r2SCAN predicts that Ba$_{4}$Ga$_{2}$Al$_{3}$ in C2/m, monoclinic has a bulk modulus of 23 GPa.
r2SCAN predicts that NbV$_{4}$Ni$_{4}$P$_{4}$ in I4/m, tetragonal has a bulk modulus of 211 GPa.
r2SCAN+rVV10 gives K₂Li₂CeSe₄ in C2/m a bulk modulus of 31 GPa.
r2SCAN gives Ag$_{7}$SbSe$_{6}$ in R3, rhombohedral a bulk modulus of 54 GPa.
In experiments on SrGeO3 (Pm-3m), the bulk modulus is 194 GPa (powder X-ray diffraction in a diamond anvil cell). r2SCAN predicts that SrGeO3 in P21/c has a bulk modulus of 66 GPa.
r2SCAN predicts that HfPd9In2 in P4/mmm has a bulk modulus of 168 GPa.
r2SCAN predicts that Mg$_{2}$PdGa$_{3}$ in Pmm2, orthorhombic has a bulk modulus of 68 GPa.
r2SCAN+rVV10 predicts that CIPS (copper indium thiophosphate) has a bulk modulus of 34 GPa.